Calculated properties

Within HSE06@PBE, the (100) surface of Lu₂Si₃N₄O₃ [P-42₁m] (11.4 Å thick layer) is found to have a calculated band gap of 2.70 eV.

Within WC, a nanosheet of MoReS₄ [Pm] (2 monolayers) is found to have a calculated band gap of 0.00 eV.

Within HSE06@PBE, the (100) surface of ordered Si₀.₅Ge₀.₅ [Pmna] (H-capped slab of thickness 6.0 Å) is found to have a calculated band gap of 2.05 eV. Experiment gives Si0.5Ge0.5 (alloy, amorphous) an optical gap of 1.43 eV (film, hydrogenated a-Si,Ge:H, about 50 at.% Ge, magnetron sputtered, Tauc plot).

Within DFT-PBE, ScGaAl2N4 [P4mm] is found to have a calculated band gap of 0.78 eV.

HfZrN2O [Cm] was studied in DFT-HSE06, where its calculated band gap equals 2.90 eV.

InAl3O6 [R3] was studied in SCAN, where its calculated band gap equals 4.36 eV.

Within HSE06@PBE, the (110) surface of sinoite (disilicon dinitride oxide) (9.4 Å thick layer) is found to have a calculated band gap of 5.17 eV.

Within r2SCAN+SOC, TaMo₂ [Fmmm] is found to have a calculated band gap of 0.00 eV.

Within HSEsol, the (10-10) surface of indium(III) nitride (InN) (9.2 Å thick layer) is found to have a calculated band gap of 1.01 eV. Experimentally, bulk InN (wurtzite, P63mc) has a band gap of 0.7 eV (298 K, approximate).

The (100) surface of rutile (titania) (4.6 Å thick layer) was studied in DFT-PBEsol, where its calculated band gap equals 3.31 eV. Experiment gives bulk TiO2 (rutile, P42/mnm) a band gap of 3.0 eV (bulk).

Within HSE06@PBE, the (100) surface of GeSi3 [C2/m] (6.3 Å film, hydrogen-capped) is found to have a calculated band gap of 1.99 eV.

ordered Pb₂SnS₂Te₀.₅Se₀.₅ [C2] was studied in revPBE, where its calculated band gap equals 0.00 eV.

InGaN2 [Cm] was studied in PBE0@PBE, where its calculated band gap equals 2.10 eV. Experiment gives In0.5Ga0.5N (alloy, wurtzite, P63mc) a band gap of 1.75 eV (film, 295 K, optical absorption).

barium tellurate (BaTeO₄) [I4₁/a] was studied in r2SCANh, where its calculated band gap equals 4.14 eV.

Within DFT-PBEsol, ordered Al₀.₂₅In₀.₂₅Ga₀.₅P₀.₇₅As₀.₂₅ [Pm] is found to have a calculated band gap of 0.95 eV.

Sn₂TiSiO₈ [Pm] was studied in GW (G₀W₀@PBE), where its calculated band gap equals 3.12 eV.

Within DFT-PBE, the (010) surface of MgSn₂O₃ [P2₁/m] (6.0 Å thick layer) is found to have a calculated band gap of 1.52 eV.

The (11-20) surface of ordered In₀.₂₅Ga₀.₂₅Al₀.₅N [P3m1] (4.9 Å thick layer) was studied in HSE06@PBE, where its calculated band gap equals 2.08 eV.

Ga6P2As3Sb [Cm] was studied in HSE06@PBE, where its calculated band gap equals 0.86 eV.

Within DFT-PBEsol, the (11-20) surface of CuPt-ordered GaP₀.₅As₀.₅ (7.8 Å thick layer) is found to have a calculated band gap of 1.01 eV. As measured, bulk GaP0.5As0.5 (alloy, F-43m) has a band gap of 2.0 eV (300 K).

A sheet of BN [P-6m2] (2 layers) was studied in WC, where its calculated band gap equals 4.40 eV. In experiments on BN (P-6m2), the optical gap is 5.83 eV (film, 1 layer, UV-vis absorption).

The (11-20) surface of CaCd₂As₂ [P-3m1] (6.6 Å thick layer) was studied in DFT-HSE06, where its calculated band gap equals 0.83 eV.

Within DFT-HSE06, the (110) surface of Pb2SSe [P4mm] (12.3 Å film) is found to have a calculated band gap of 1.65 eV. Experiment gives bulk PbS0.5Se0.5 (alloy, Fm-3m) a band gap of 0.33 eV (300 K).

rhombohedral Bi2Se3 [R-3m] was studied in HSE06@PBE, where its calculated band gap equals 0.49 eV. Measurements on it find a band gap of 0.27 eV (tetradymite, 298 K).